evGW@r2SCAN gives rhombohedral BaCa2Zn3O3S3 in R3 a theoretical bandgap energy of 4.69 eV.

DD-RSH-CAM predicts that trigonal ScAl3Ga2N6 in P3m1 has a theoretical bandgap energy of 4.95 eV.

HSE gives triclinic Zn2Hg4Se3S3 in P1 a theoretical bandgap energy of 0.87 eV.

HSE predicts that trigonal SnSi3 in P3m1 (biaxially strained by -0.75% in the (0001) plane) has a theoretical bandgap energy of 0.47 eV.

rMS-RPBEl gives Ni5SiP in P4/mmm a theoretical bandgap energy of 0.00 eV.

WC predicts that Ru3Pt2Ni in P4/mmm (-0.75% biaxial strain in the (100) plane) has a theoretical bandgap energy of 0.00 eV.

HSE predicts that monoclinic HgSe (mercury selenide) in C2/m (remark: doubtful) has a theoretical bandgap energy of 0.44 eV. Measurements on HgSe (F-43m) find a band gap of 0.0 eV (zero-gap material).

r2SCANh gives trigonal KNaAu2Te2 in P-3m1 (in the unit cell of KNaAg2Te2) a theoretical bandgap energy of 0.00 eV.

HSE gives cubic Sr2RuH6 in Fm-3m (+3% (001) biaxial strain, out-of-plane dimension fixed) a theoretical bandgap energy of 3.58 eV.

HSE12 gives hexagonal Ta4Nb3 in P6/mmm a theoretical bandgap energy of 0.00 eV.

HSE03 predicts that tetragonal Ba4SSe3 in P4/mmm has a theoretical bandgap energy of 2.63 eV.

PBEsol0 predicts that monoclinic Rb3BAs2 in C2/c has a theoretical bandgap energy of 2.70 eV.

HSE gives tetragonal TlLaF4 in P4/mmm a theoretical bandgap energy of 5.04 eV.

r2SCAN+D3(BJ)-ATM gives tetragonal NbRuSi in I4mm a theoretical bandgap energy of 0.00 eV. Experiment gives NbRuSi (TiFeSi type, oI36, Ima2) a band gap of 0 eV (a metal, no gap).

r²SCAN gives Ba3La4O9 in R3 a theoretical bandgap energy of 3.33 eV.

PBEsol+SOC predicts that tetragonal Zn3CoN in P4/mmm has a theoretical bandgap energy of 0.00 eV.

HISS predicts that trigonal InAl3N2As2 in P3m1 has a theoretical bandgap energy of 0.00 eV.

r2SCAN+D3(BJ) gives tetragonal Ba2IBr3 in P-4m2 a theoretical bandgap energy of 4.61 eV.

HSE gives TaVGa in Imma (+1% biaxial strain in the (100) plane) a theoretical bandgap energy of 0.00 eV.

optB88-vdW predicts that CdI2-type SiS2 in P-3m1 (+1.2% shear strain between [11-20] and [0001]) has a theoretical bandgap energy of 1.38 eV.

HSE gives rock-salt MgSe in Fm-3m a theoretical bandgap energy of 2.65 eV. In experiments on MgSe (zinc blende, F-43m), the band gap is 4.05 eV (300 K).

HSE gives tetragonal Cd2SnGeP4 in I-4 a theoretical bandgap energy of 1.41 eV.

GGA-PBEsol predicts that monoclinic Ni4Au in C2/m has a theoretical bandgap energy of 0.00 eV.

r2SCAN+D3(BJ) gives 1T-titanium ditelluride (+0.5% [1-100] uniaxial strain) a theoretical bandgap energy of 0.00 eV. As measured, unstrained TiTe2 (P-3m1) has a band gap of 0 eV (metallic, no gap).